First-principles data

Pb<sub>2</sub>HgSeTe<sub>2</sub> [Imm2] / LDA / average volume per atom: 28.6 Å3/atom
Fe<sub>3</sub>PdB<sub>2</sub> [Fmm2] / HISS / average volume per atom: 10.1 Å3/atom
β-V<sub>2</sub>O<sub>5</sub>, uniaxial strain ε = -1.2% along [100] / PET-MAD-S 1.6+D3(BJ) (machine-learned potential) / average volume per atom: 11.1 Å3/atom; vs experiment: unstrained V2O5 (Pmmn): volume = 12.65 Å³/atom (diffraction)
PbCdSn<sub>2</sub>Sb<sub>4</sub> [I-4], +0.8% biaxial strain parallel to (001) / r2SCAN / average volume per atom: 38.1 Å3/atom